First-principles data

* LaNiO2 in P4/mmm: r2SCAN E_coh 6.02 eV atom⁻¹
* tongbaite (chrome carbide): PBE formation energy from the elements -0.11 eV atom⁻¹; vs lab value: formation enthalpy -87.86 kJ/mol (298 K)
* gallium antimonide (GaSb): BLYP calculated band-gap energy 0.00 eV; vs lab value: band gap 0.7 eV (ZnS type, 298 K)
* dicalcium nitride (Ca₂N) in R-3m: LAK aggregate shear modulus 15.9 GPa, tensile modulus (isotropic) 41.8 GPa, Poisson's ratio (polycrystalline average) 0.313, c11 110 GPa, c12 29.5 GPa, c13 5.7 GPa
* GdRh in Pm-3m: BEEF-vdW, with its ensemble's spread formation energy from the elements -0.81 eV atom⁻¹; vs lab value: formation enthalpy -0.7504 eV/atom (powder, direct synthesis calorimetry)
* spinel iron chromium sulfide: vdW-DF3-opt2 local spin moment on Fe 2.81 μB, local spin moment on Cr 2.49 μB; vs lab value: ordered moment 3.69 μB (for Fe, 4 K, neutron powder diffraction), ordered moment 2.64 μB (cubic spinel, for Cr, 4 K, neutron powder diffraction)
* Ni₃Sn₄ in C2/m: BLYP mean atomic volume 19.7 Å3/atom; vs lab value: volume 17.86 Å³/atom (diffraction)
* ilmenite NaBiO3 in R-3: revTPSS lattice constant a 5.625 Å, c lattice constant 16.174 Å; vs lab value: a = 5.567, c = 15.989 Å (ilmenite, powder neutron diffraction)
* Cs₅P₅Se₁₂ in P-4: vdW-DF3-opt2 calculated band-gap energy 1.23 eV; vs lab value: optical gap 2.17 eV (approximate absorption edge)
* delafossite copper gallium oxide in R-3m: r2SCAN+rVV10 (remark: the highest polar mode's) zone-centre transverse optical phonon frequency 630 cm-1
* zinc-blende InSb in F-43m: LAK c33 56.6 GPa, c44 29.0 GPa, c66 29.0 GPa; vs lab value: C44 31.32 GPa (sphalerite, single crystal, extrapolated to 0 K)
* fluorite-type CoSi2 in Fm-3m: AM05 lattice constant a 5.304 Å; vs lab value: a = 5.364 Å (cubic)
* CdCl2-type cobalt(II) chloride: PBE static relative permittivity 7.2
* CsCl-type HoRh: PBEsol (remark: 4f moments left out) local spin moment on Rh 0.00 μB
* Sr₂SnS₃F₂ in Pnma: HSEsol calculated E_g (direct) 3.21 eV
* Ni3(BO3)2 in Pnnm: HSE06 (remark: in its own antiferromagnetic order) magnetic moment 0.00 μB/atom
* Ba2B6O9(OH)4 in P21: revTPSS mean atomic volume 10.0 Å3/atom; vs lab value: volume 9.86 Å³/atom (296 K, diffraction)
* B1 rubidium fluoride: revPBE frequency of the highest optical mode at Γ with LO–TO splitting 236 cm-1, ν_LO(Γ) 236 cm-1; vs lab value: zone-centre LO phonon 286 cm⁻¹ (infrared reflectivity oscillator fit)
* C40 vanadium disilicide in P6₄22: vdW-DF-cx formation energy from the elements -0.53 eV atom⁻¹; vs lab value: formation enthalpy -112.4 kJ/mol, or -0.3883 eV/atom (powder, high-temperature calorimetry)
* γ-copper(I) bromide: r2SCAN+D3 formation energy from the elements -0.28 eV atom⁻¹; vs lab value: formation enthalpy -104.6 kJ/mol (298 K)
* Bi12GeO20 in I23: r2SCAN E_coh 4.00 eV atom⁻¹
* rock-salt AgBr in Fm-3m: r2SCAN+rVV10 frequency of the highest optical mode at Γ with LO–TO splitting 133 cm-1, ν_LO(Γ) 133 cm-1; vs lab value: zone-centre LO phonon 138 cm⁻¹ (NaCl type)
* PrAlO3 in R-3c: HSEsol aggregate shear modulus 126 GPa, tensile modulus (isotropic) 317 GPa, Poisson's ratio (polycrystalline average) 0.254, c11 380 GPa, c12 149 GPa, c13 108 GPa
* Fe₂CoGa in F-43m: HSE06+D3 magnetic moment 1.79 μB/atom; vs lab value: Fe2CoGa (L2_1, Fm-3m): saturation moment per atom 1.27 μB
* C15 TaV2 in Fd-3m: AM05 mean atomic volume 14.6 Å3/atom; vs lab value: volume 15.29 Å³/atom (diffraction)
* B2 TmAu: r2SCAN0 formation energy from the elements -0.95 eV atom⁻¹
* KYbSiS₄ in P2₁: r2SCANh formation energy from the elements -1.55 eV atom⁻¹
* tetragonal Ru₂Ge₃: r2SCAN0 calculated band-gap energy 1.49 eV; vs lab value: band gap 0.34 eV (tetragonal (high-temperature), high-temperature phase, from resistivity, resistivity vs temperature)
* thallium bismuth sulfide (TlBiS₂) in R-3m: optB86b-vdW formation energy from the elements -0.47 eV atom⁻¹
* xenotime thulium phosphate: r2SCAN, at 300 K with vibrations mean atomic volume 11.6 Å3/atom; vs lab value: volume 11.62 Å³/atom (diffraction)
* CoGa₃ in P4₂/mnm: r2SCAN+rVV10 mean atomic volume 15.1 Å3/atom; vs lab value: volume 15.60 Å³/atom (diffraction)
* terbium phosphate (TbPO₄) in I4₁/amd: optB86b-vdW c33 362 GPa, c44 71.7 GPa, c66 15.2 GPa